Computed values

compound; symmetry; measured; theory; result
In2AsP; P-4m2, tetragonal; -; DFT-HSE06; "300 K lattice thermal conductivity (LTC) along a from the Peierls–Boltzmann equation using HSE06 49.05 W/(m K); lattice thermal conductivity κb at 300 K from HSE06 BTE calculations 49.05 W/(m K); κL along c at 300 K (HSE06, phonon BTE) 45.87 W/(m K); Λ50 at 300 K (phonon BTE, HSE06) 1413.2 nm; mean lattice contribution to the thermal conductivity at 300 K with all elements monoisotopic (Boltzmann equation, HSE06) 48.13 W/(m K); four-phonon scattering rate normalized to the total rate for heat-carrying phonons at 300 K (BTE at the HSE06 level) 27.9 %"
KSrVO4; P2_12_12_1, orthorhombic; volume 15.72 Å³/atom (diffraction); r2SCAN+rVV10; average volume per atom 15.1 A^3/atom
BaLa2ZnO5; I4/mcm, tetragonal; volume 15.38 Å³/atom (diffraction); r2SCAN, at 300 K with vibrations; r2SCAN volume at 300 K including vibrational effects 15.58 A^3/atom
Sr2ZnAsN; P2_1/m, monoclinic; -; DFT-r2SCAN; bulk elastic modulus 56 GPa